DFT results

We ran PBE on Sn3SiO8 (space group Cmmm) and found that its V/N is 11.5 Å³ per atom.
When ZrS2 (space group Pa-3) is calculated with r2SCAN, the V/N is 21.2 Å³ per atom.
When orthorhombic tridymite (SiO2) (space group C222_1) is calculated with PBE, the V/N is 15.7 Å³ per atom. Measurements on it find a volume of 15.08 Å³/atom (diffraction).
We ran PET-OMat-S+D3(BJ) (machine-learned potential) on WMo3S8 (space group Pmm2) (+2.4% biaxial strain in the (001) plane) and found that its V/N is 18.2 Å³ per atom.
We ran PBEsol on GaIn2Sb3 (space group P3m1) (+2% biaxial strain in the (0001) plane) and found that its V/N is 33.5 Å³ per atom.
When SrMnBi2 (space group P4/nmm) is calculated with PBEsol, the V/N is 28.4 Å³ per atom. In experiments on SrMnBi2 (I4/mmm), the volume is 30.32 Å³/atom (diffraction).
When AlGa3P4 (space group P3m1) is calculated with GFN1-xTB (tight binding), the V/N is 22.2 Å³ per atom.
We ran r2SCAN on PbSrNb2O6 (space group P4/mmm) (-1.2% biaxial strain in the (001) plane) and found that its V/N is 13.1 Å³ per atom.
We ran PBEsol on ZnK4P2 (space group C222_1) and found that its V/N is 30.4 Å³ per atom. Measurements on ZnK4P2 (R-3m) find a volume of 34.53 Å³/atom (diffraction).
We ran r2SCAN on Ag (space group Im-3m) and found that its V/N is 17.5 Å³ per atom. Measurements on Ag (Fm-3m) find a volume of 16.87 Å³/atom (diffraction).
When AgF (space group P6_3/mmc) is calculated with PBEsol, the V/N is 17.5 Å³ per atom. In the lab, AgF (Fm-3m) shows a volume of 14.89 Å³/atom (diffraction).
When Pt3PdGe4 (space group Pm) is calculated with PBE, the V/N is 16.8 Å³ per atom.
When MoNb3N4 (space group Pm-3m) is calculated with MACE-MPA-0 (machine-learned potential), the V/N is 11.0 Å³ per atom.
When CoCuAl3 (space group P3m1) (-1% biaxial strain in the (11-20) plane) is calculated with CHGNet 0.3.0 (machine-learned potential), the V/N is 14.0 Å³ per atom.
We ran MACE-MPA-0 (machine-learned potential) on InYO2Se (space group P2/m) (at 10 GPa) and found that its V/N is 17.6 Å³ per atom.
We ran WC on AlIn2PSb2 (space group I-4m2) and found that its V/N is 29.3 Å³ per atom.